## Ba2 O6 U1 Zn1 (space group Fm$\bar{3}$m, #225)
r²SCAN+U results
calculated min. direct gap: 2.23 eV

## SrAu2SiSe4 (space group C2221)
HSE06 hybrid DFT results
calculated min. direct gap: 1.75 eV

## Cr1 In1 O6 Te1 (space group P$\bar{3}$1c, #163)
HSE06 hybrid DFT results
calculated min. direct gap: 3.13 eV
calculated electronic band gap E$_{g}$ with SOC included: 2.98 eV

## F9 K5 Th1 (space group Cmc2$_{1}$, #36)
HSE06 hybrid DFT results
calculated min. direct gap: 8.35 eV

## Gd2 Hg1 S4 (space group Fd$\bar{3}$m, #227)
HSE06 hybrid DFT results
calculated min. direct gap: 1.17 eV
calculated electronic band gap E$_{g}$ with SOC included: 1.12 eV

## Ni1 O4 V1 (space group C2/c, #15)
HSE06 hybrid DFT results
calculated min. direct gap: 2.19 eV
ρ: 4.30 g/cm3
energy relative to the most stable decomposition products: 161 meV per atom

## O2 Pb1 Sr1 (space group P2$_{1}$/c, #14)
HSE06 hybrid DFT results
calculated min. direct gap: 2.96 eV

## Nb1 O8 Sc1 Se2 (space group P2$_{1}$/c, #14)
HSE06 hybrid DFT results
calculated min. direct gap: 5.05 eV
ρ: 3.75 g/cm3
energy relative to the most stable decomposition products: 58 meV per atom

## C7 Y4 (space group P2$_{1}$/c, #14)
HSE06 hybrid DFT results
calculated min. direct gap: 1.23 eV

## Al1 Ga1 S4 Zn1 (space group I$\bar{4}$, #82)
r2SCAN meta-GGA results
calculated min. direct gap: 3.50 eV

## SrGa2S4 (space group Fddd)
r²SCANh results
calculated min. direct gap: 3.95 eV
calculated electronic band gap E$_{g}$ with SOC included: 3.92 eV
ρ: 3.57 g/cm3
energy relative to the most stable decomposition products: -53 meV per atom
experimental value: band gap 3.93 eV (orthorhombic layered, powder, UV-vis-NIR diffuse reflectance)

## Lu1 Na1 O6 Ti2 (space group Pmn2$_{1}$, #31)
HSEsol results
calculated min. direct gap: 4.18 eV
ρ: 6.17 g/cm3
energy relative to the most stable decomposition products: 1 meV per atom

## Mg4Te3Se (space group Pmn21)
HSE06 hybrid DFT results
calculated min. direct gap: 3.33 eV

## Ge2 Hg3 K2 Se8 (space group Aea2, #41)
r2SCAN meta-GGA results
calculated min. direct gap: 1.79 eV

## Br4 Ho1 Rb1 (space group C2/c, #15)
HSE06 hybrid DFT results
remark: 4f levels left out
calculated min. direct gap: 5.34 eV

## Au1 K1 S1 (space group Cmcm, #63)
rev-vdW-DF2 results
calculated min. direct gap: 2.26 eV

## InAlS3 (space group P61)
HSE06 hybrid DFT results
calculated min. direct gap: 3.57 eV
calculated electronic band gap E$_{g}$ with SOC included: 3.47 eV

## Ag1 O1 S1 Tb1 (space group P4/nmm, #129)
HSE06 hybrid DFT results
remark: 4f levels left out
calculated min. direct gap: 2.20 eV
calculated electronic band gap E$_{g}$ with SOC included: 2.17 eV

## calcium gallium sulfide (space group P2$_{1}$/c, #14)
HSE06 hybrid DFT results
calculated min. direct gap: 3.54 eV
ρ: 3.18 g/cm3
energy relative to the most stable decomposition products: -35 meV per atom
experimental value: CaGa2S4 (orthorhombic, Fddd): band gap 4.2 eV

## Co1 Ho3 O6 (space group Cmc2$_{1}$, #36)
HSE06 hybrid DFT results
remark: 4f levels left out
calculated min. direct gap: 3.30 eV

## Ag1 F4 La1 (space group P$\bar{6}$, #174)
HSEsol results
calculated min. direct gap: 4.83 eV
ρ: 6.26 g/cm3
energy relative to the most stable decomposition products: 3 meV per atom

## lanthanum copper oxysulfide (space group P4/nmm, #129)
HSE06 hybrid DFT results
calculated min. direct gap: 2.89 eV
experimental value: band gap 3.1 eV (ZrCuSiAs type, direct)

## alpha-bismuth sesquioxide
HSE06 hybrid DFT results
calculated min. direct gap: 3.69 eV
calculated electronic band gap E$_{g}$ with SOC included: 3.27 eV
ρ: 9.08 g/cm3
energy relative to the most stable decomposition products: 7 meV per atom
experimental value: band gap 2.8 eV (approximate), density 9200 kg/m³ (monoclinic); Bi2O3 (β, tetragonal, P-421c): band gap 2.58 eV

## titanium oxide sulfate (space group Pnma, #62)
HSE06 hybrid DFT results
calculated min. direct gap: 3.77 eV
ρ: 2.78 g/cm3
energy relative to the most stable decomposition products: -44 meV per atom
experimental value: TiO(SO4) (orthorhombic, Pmn21): density 2.96 g/cm³